First-principles data

Formula, Symmetry, Case, Method, Bulk modulus K [GPa], observed
VWN2, Imm2, -, r2SCAN, 379, -
hexagonal ordered Si0.5Sn0.5, #187, (0001)-plane biaxial strain: -0.8%, PBEsol, 65, -
HfTiN2, P4/mmm, -, PET-OMAD-S (machine-learned potential), 275, -
trigonal Bi2Mg3, #164, lattice fixed to that of Mg3Sb2, PET-OMAD-S (machine-learned potential), 53, "unstrained Bi2Mg3 (trigonal CaAl2Si2-type, P-3m1): bulk modulus = 37 GPa (300 K, equation of state fit to powder XRD)"